Simulation summary

DFT (PBEsol) run on Cd2MnRh (Fm-3m, cubic) finished: volume per atom = 16.1 Å^3/atom
DFT (r2SCAN) run on silicon(IV) oxide (P3121, trigonal), (0001) biaxial strain, ε = +1.2% (remark: without LO-TO splitting) finished: highest phonon wavenumber at q = 0 (without LO–TO splitting) = 1165 cm⁻¹ [measured: unstrained SiO2 (P3221): highest zone-centre phonon = 1157 cm⁻¹ (1.5 K, infrared reflectivity fit)]
optB86b-vdW run on N8Si5Zr (I-4, tetragonal), +1.5% biaxial strain in (001), no Poisson relaxation finished: theoretical energy band gap = 3.34 eV
DFT-LDA run on willemite-II trisilicon tetranitride (I-43d, cubic), +1.12% shear, axes [001] and [110] finished: total energy per atom referenced to zero strain = 0.813 meV per atom, stress in shear = 2.458 GPa